DFT (r2SCAN) run on ordered Cd0.5Mg0.5Te(11-20) slab in P3m1, 9.1 Å thick film finished: calculated bandgap energy = 2.5 eV
DFT (LDA) run on NbVO5(010) slab in Cm, 9.3 Å thick film finished: calculated bandgap energy = 1.6 eV
DFT-PBEsol run on Sn3SeTe2(11-20) slab in P-3m1, 8.9 Å thick film finished: calculated bandgap energy = 0.7 eV
DFT-PBE run on ordered RuGe0.5Si0.5(100) slab in P2_1, 14.4 Å thick film finished: calculated bandgap energy = 0.0 eV [expt.: bulk RuGe0.5Si0.5 (alloy, P213): band gap = 0.2 eV (electrical transport)]
DFT-PBE run on 6H-ZnS(10-10) slab, 4.4 Å thick film finished: calculated bandgap energy = 0.7 eV [expt.: bulk ZnS (6H, P63mc): band gap = 3.84 eV]
DFT-PBE run on wurtzite ZnSe(10-10) slab, 13.8 Å thick film finished: calculated bandgap energy = 1.7 eV [expt.: bulk ZnSe (wurtzite, P63mc): band gap = 2.8 eV (0 K, direct)]
DFT-PBEsol run on popovite (Cu5As2O10) finished: calculated bandgap energy = 0.0 eV
HSE06@PBE run on zinc-blende CdS(110) slab, 4.2 Å thick film finished: calculated bandgap energy = 3.0 eV [expt.: bulk CdS (sphalerite, F-43m): band gap = 2.42 eV (298 K)]
DFT-PBE run on C49 HfSi2 in Cmcm finished: calculated bandgap energy = 0.0 eV [expt.: band gap = 0 eV (metallic, no gap)]
DFT-PBE run on Ti2Zn3Rh3 in Fmmm finished: calculated bandgap energy = 0.0 eV
DFT-PBE run on ordered In0.25Ga0.75Sb in P-43m finished: calculated bandgap energy = 0.0 eV [expt.: In0.25Ga0.75Sb (alloy, F-43m): band gap = 0.5 eV (polycrystal, 300 K, electrical and optical)]
AM05 run on RbMnTe2 in I-4m2 finished: calculated bandgap energy = 0.0 eV